Benchmark for Na2MnCl4 (Pbam)

Density
- calculated, r2SCAN+rVV10: 2.62 g/cm³
- calculated, r2SCAN+U+rVV10: 2.61 g/cm³
- calculated, DFT (r2SCAN): 2.56 g/cm³
- calculated, DFT-PBE: 2.48 g/cm³
- calculated, r2SCAN+U: 2.55 g/cm³
- calculated, DFT-PBEsol: 2.608 g/cm³
- lab: 2.53 g/cm³ (Sr2PbO4 type, single crystal, flotation in toluene)
- lab: 2.54 g/cm³ (Sr2PbO4 type, single crystal, X-ray density)

Volume
- calculated, CHGNet 0.3.0 (machine-learned potential): 23.15 Å³/atom
- calculated, DFT-PBE: 23.21 Å³/atom
- calculated, DFT-PBEsol: 22 Å³/atom
- calculated, DFT (r2SCAN): 22.47 Å³/atom
- calculated, PET-OMat-S (machine-learned potential): 23.26 Å³/atom
- calculated, r2SCAN+rVV10: 21.95 Å³/atom
- calculated, r2SCAN+U+rVV10: 22.08 Å³/atom
- calculated, SevenNet-0 (machine-learned potential): 23.22 Å³/atom
- calculated, r2SCAN+U: 22.61 Å³/atom
- calculated, MACE-MPA-0 (machine-learned potential): 23.41 Å³/atom
- calculated, SevenNet-l3i5 (machine-learned potential): 23.2 Å³/atom
- lab: 22.66 Å³/atom (diffraction)